## Na<sub>3</sub>TlO<sub>2</sub> (Pnma)
r2SCAN results
lattice thermal conductivity along a at 300 K by the Boltzmann equation in r2SCAN: 2.81 W/(m K)
lattice thermal conductivity along b at 300 K by the Boltzmann equation in r2SCAN: 3.49 W/(m K)
lattice thermal conductivity along c at 300 K by the Boltzmann equation in r2SCAN: 2.68 W/(m K)
free path beyond which half of the heat is carried at 300 K by the Boltzmann equation in r2SCAN: 42.2 nm
mean lattice thermal conductivity with one isotope of each element at 300 K by the Boltzmann equation in r2SCAN: 3.00 W/(m K)
share of the heat-carrying phonons' scattering that is by four-phonon collisions at 300 K by the Boltzmann equation in r2SCAN: 6.3 %

## MgAl2S4 (Fd-3m)
r2SCAN results
net moment: 0.00 μB per atom

## NiO (Fm-3m)
r2SCAN+U, with HSE06's ε∞ results
highest vibration at Γ, with the longitudinal shift: 593 cm⁻¹
largest principal refractive index: 2.26

## tin niobate (C2/c)
HSE06 results
volume: 13.0 Å³ per atom
lab value: volume = 12.87 Å³/atom (diffraction)